Computed values

With DFT-PBEsol, we obtain for Si3As3N [P63/m] (remark: doubtful: the gap is so narrow that the bands may be inverted) a harmonic mean of the directional hole effective masses of 0.282 m₀.

With SevenNet-0 (machine-learned potential), we obtain for Co4GePb [P-6m2] an E_form of 0.25 eV atom⁻¹.

Calculations on tetragonal copper scandium oxide [P4/mmm] with PBE+D3(BJ) yield an E_form of -1.87 eV atom⁻¹.

Calculations on rhombohedral Sc2In2Al3N7 [R3m] (-2% equibiaxial strain in (0001)) with DFT-r2SCAN yield a volume per atom of 10.1 Å³ per atom.

With SevenNet-l3i5 (machine-learned potential), we obtain for monoclinic LuGaO3 [C2/m] an E_form of -2.66 eV atom⁻¹.

Calculations on Mo4S3Se5 [Pm] with PBE+D3(BJ) yield a harmonic mean of the directional hole effective masses of 0.868 m₀.

Calculations on tetragonal GaAlSb2 [P-4m2] (uniaxially strained by +1% along [110]) with DFT-PBE yield a volume per atom of 30.2 Å³ per atom.

Calculations on 2H-tin disulfide (ε = +1% along [1-100], all other strain components zero) with PBE+D3(BJ) (remark: without LO-TO splitting) yield a highest Γ-point phonon frequency of 331 1/cm. Measurements on unstrained SnS2 (P-3m1) find a highest zone-centre phonon of 339 cm⁻¹ (single crystal, room-temperature far-infrared reflectivity).

With DFT (LDA), we obtain for hexagonal In4O4SeS [P-6m2] (+0.5% equibiaxial strain in (0001)) a volume per atom of 14.9 Å³ per atom.

With DFT-PBEsol, we obtain for monoclinic Mg2CdZn3O6 [Cm] (uniaxially strained by -2.25% along [001]) a volume per atom of 12.4 Å³ per atom.

With DFT-PBEsol, we obtain for a sheet of As2Se3 (+1.6% uniaxial strain along a shortest lattice vector, other dimensions held) a calculated band gap of 1.51 eV.

Calculations on LuTiO2S [P4/mmm] with MACE-MPA-0 (machine-learned potential) yield a c44 of 11.75 GPa and a VRH Poisson's ratio of 0.352.

With WC, we obtain for tetragonal CdZnO2 [P-4m2] (sheared by +4.5% between the [110] and [001] axes) (remark: without LO-TO splitting) a highest Γ-point phonon frequency of 508 1/cm.

With PET-OMat-S (machine-learned potential), we obtain for Na2BaNI [P4/mmm] a polycrystalline shear modulus in the Voigt-Reuss-Hill approximation of 19.01 GPa, an isotropic Young's modulus in the Voigt–Reuss–Hill (VRH) scheme of 45.71 GPa, a c11 of 45.30 GPa, a c12 of 21.29 GPa, a c13 of 10.91 GPa and a c33 of 53.25 GPa.

With DFT-PBEsol, we obtain for β-zinc pyrovanadate [C2/m] (uniaxially strained by -3.6% along [100]) a m_e* of 1.39 m₀.

With MS2, we obtain for hexagonal tungsten carbide [P63/mmc] a volume per atom of 10.4 Å³ per atom. Measurements on WC (P-6m2) find a volume of 10.38 Å³/atom (diffraction).